Computed values

| Formula | Symmetry | Case | experimental value | Functional | Remark | Computed largest energy gap near the Fermi level [eV] | Computed ε(lowest unoccupied) − ε(highest occupied) [eV] |
|---|---|---|---|---|---|---|---|
| monoclinic WMoSe4 | C2/m, No. 12 | neutral antisite Mo on the W sublattice (MoW), supercell size: 24 atoms | Mo0.5W0.5Se2 (monolayer, P63/mmc): optical gap 1.65 eV (monolayer, 12 K, photoluminescence) | GFN1-xTB (tight binding) | doubtful: it relaxed to a cell whose proportions differ from the given one's by over 8% | 1.196 | 1.196 |